| Crystal | Symmetry | System | Method | Result | experimental value |
|---|---|---|---|---|---|
| Na3SrMnO5 | P1, #1 | - | r²SCAN | volume per atom 13 Å^3/atom | - |
| CsZr2Se4 | P2/m, #10 | nonmagnetic calculation | PBE | volume per atom 32 Å^3/atom | - |
| Ba5Mn2O7 | P-1, #2 | - | r²SCAN+U | volume per atom 18 Å^3/atom | - |
| Li2Mn3O7 | C2/m | transition: Néel | r²SCAN+U fit to orders, mean field | molecular-field Néel point (fit to ordered spin states) 215 K | - |
| KO2 | Immm, #71 | - | r²SCAN+rVV10 | volume per atom 16 Å^3/atom | KO2 (I4/mmm): volume = 18.16 Å³/atom (diffraction) |
| AgCdP7 | P321, #150 | - | HSE06 | theoretical direct gap Eg^dir 2.05 eV | - |
| RbRuOF4 | P21/m, #11 | - | r²SCAN+rVV10 | E_f -2.2 eV atom⁻¹ | - |
| Zr3C2N | Immm | - | r²SCAN | bulk modulus 243 GPa | - |